First-principles data

ordered W0.5Mo0.5Se0.5Te1.5 (P3m1, no. 156) was studied in vdW-DF-cx, where its calculated Eg equals 0.58 eV.

Rb3TiF7 (P4/mbm, no. 127) was studied in HSE, where its calculated Eg equals 4.97 eV.

Within PBE0@PBE, BaSrZr2O6 (P4/mmm) (+4.5% shear strain between [100] and [001]) is found to have a calculated Eg of 5.65 eV.

Within B3LYP, Li3CuO3 (P42/mnm) is found to have a calculated Eg of 3.08 eV. In experiments on Li3CuO3 (phase not stated), the band gap is 0.88 eV (298 K, n-type).

ordered Ba0.5Sr0.5TaO3 (Amm2, no. 38) (P = 16 GPa) was studied in GGA-PBE, where its calculated Eg equals 0.00 eV.

PbSnSSe (Pmm2, no. 25) (uniaxial strain ε = -1.5% along [001]) was studied in GGA-PBEsol, where its calculated Eg equals 0.00 eV.

Within revPBE, LiBeAs (P4/nmm, no. 129) ((110) plane strained biaxially by +0.75%) is found to have a calculated Eg of 1.43 eV.

Within GW (G₀W₀@PBE), WSe2 (P6_3/mmc, no. 194) (with the lattice vectors of WS2) is found to have a calculated Eg of 1.01 eV. Measurements on unstrained WSe2 (P63/mmc) find a band gap of 1.2 eV (indirect).

Within GW (G₀W₀@PBE), Al4PSb3 (Pmm2) (+2% biaxial strain in the (001) plane) is found to have a calculated Eg of 1.14 eV.

Within GW (G₀W₀@PBEsol), Sr2TlAsI2 (P-6m2, no. 187) is found to have a calculated Eg of 0.88 eV.

LiAlO2 (P63/mmc) (on the lattice of LiGaO2) was studied in DFT-LDA, where its calculated Eg equals 3.58 eV.

Within PBE0@PBE, 4H-SiC ((10-10) plane strained biaxially by +0.5%) is found to have a calculated Eg of 3.72 eV. Experimentally, unstrained SiC (4H, P63mc) has a band gap of 3.2 eV (indirect).

Within HSE, GeSi2O6 (C2, no. 5) is found to have a calculated Eg of 6.75 eV.

Within revPBE+D3(BJ), rock-salt CaO is found to have a calculated Eg of 3.75 eV. In experiments on it, the band gap is 7.0 eV.

SrCaHfNbO6 (I-4) was studied in GGA-PBE, where its calculated Eg equals 0.00 eV.

Ge3Si3N8 (Pm) (+3% uniaxial strain along [100]) was studied in HSE06@PBE, where its calculated Eg equals 4.40 eV.

Within GGA-PBE, Li2CuTeS3I (Cm, no. 8) ((010) plane strained biaxially by +1%) is found to have a calculated Eg of 1.08 eV.

ordered HfSn0.5Si0.5O4 (I-4m2, no. 119) ((100) plane strained biaxially by +1.5%) was studied in GGA-PBEsol, where its calculated Eg equals 3.14 eV.

Within rSCAN, RuAs (P63/mmc) is found to have a calculated Eg of 0.00 eV.

Within r²SCAN, K5AgSe3 (P-62m, no. 189) is found to have a calculated Eg of 1.44 eV.

Within GGA-PBE, PbSi5 (P-1, no. 2) is found to have a calculated Eg of 0.00 eV.

Within LAK, fluorite-type SiO2 (Fm-3m) is found to have a calculated Eg of 2.91 eV. In the lab, SiO2 (amorphous, fused silica) shows a band gap of 8.9 eV.

Sr2ZnN2 (I4/mmm, no. 139) was studied in DFT-LDA, where its calculated Eg equals 0.76 eV.

BiSbTe3 (R3m, no. 160) was studied in GW (G₀W₀@PBE), where its calculated Eg equals 0.53 eV.

Within GW (G₀W₀@PBE), rock-salt NaBr is found to have a calculated Eg of 6.49 eV. In the lab, it shows a band gap of 7.5 eV (rock-salt, approximate).

Within r2SCAN+rVV10, MnFeAl2Sn2 (P-4m2, no. 115) is found to have a calculated Eg of 0.00 eV.

Within r²SCAN, rutile MgF2 (+1.6% (001) biaxial strain, out-of-plane dimension fixed) is found to have a calculated Eg of 7.60 eV. In experiments on unstrained MgF2 (P42/mnm), the band gap is 12.4 eV (reflectance).

Within LAK, CdSnO3 (C2/m, no. 12) is found to have a calculated Eg of 1.36 eV. Experimentally, CdSnO3 (Pnma) has a band gap of 3.0 eV (powder).

An atomically thin sheet of MoTe2 was studied in HSE06@PBE, where its calculated Eg equals 1.65 eV.

ZnSiN2 (R3m, no. 160) was studied in GW (G₀W₀@PBE), where its calculated Eg equals 1.81 eV.

Mo3SnS8 (Imm2, no. 44) ((010) plane strained biaxially by +1.5%) was studied in GFN1-xTB (tight binding), where its calculated Eg equals 0.00 eV.

ordered Ga0.25Al0.75N (P-43m, no. 215) was studied in HSE, where its calculated Eg equals 4.68 eV. Experiment gives Ga0.25Al0.75N (alloy, wurtzite, P63mc) a band gap of 5.25 eV (film, 300 K, deep-UV photoluminescence).